Calculated properties

1. Pd2HgAg (C2/m), +2% biaxial strain in the (010) plane: DFT (PBE) volume 18 Å³ per atom
2. Na3GaF6 (#225): DFT (PBEsol) mean electron mass 0.56 electron masses
3. monoclinic NaOH (P21/m), -1.5% uniaxial strain along [010]: GW (G₀W₀@PBE) calculated smallest direct gap 5.843 eV
4. VOBr, nanosheet: r2SCAN meta-GGA ionization potential 5.6 eV
5. PbGeBr6 (P312), on the lattice of PbSnBr6: rev-vdW-DF2 (remark: without LO-TO splitting) top optical phonon 203 cm⁻¹
6. Hf2ZrNbO8 (#38): DFT (PBEsol) longest distance from Nb to its first shell of neighbours 2.335 Å
7. Zn2CdO3 (#36), +3% (001) biaxial strain, out-of-plane dimension fixed: DFT (PBE) mean distance to the nearest neighbour 2.078 Å, shortest distance from O to its first shell of neighbours 2.038 Å, longest distance from O to its first shell of neighbours 2.294 Å
8. PbHgSe2 (#187): PBE+D3(BJ) volume 34 Å³ per atom
9. β-LiAlH4: r2SCAN meta-GGA calculated band gap 4.6 eV
10. In5AlP6 (#8): DFT (PBEsol) shortest distance from P to its first shell of neighbours 2.379 Å, longest distance from P to its first shell of neighbours 2.564 Å
11. SiSe2 (C2): DFT (PBEsol) volume 31 Å³ per atom [experiment: SiSe2 (Ibam): volume 28.28 Å³/atom (diffraction)]
12. CdCu5O6 (#8): DFT-LDA density 6.464 g/cm³, mean distance to the nearest neighbour 1.923 Å, lattice constant a 15.87 Å, lattice constant b 3.278 Å, lattice constant c 5.322 Å, β of the conventional cell 102.5 °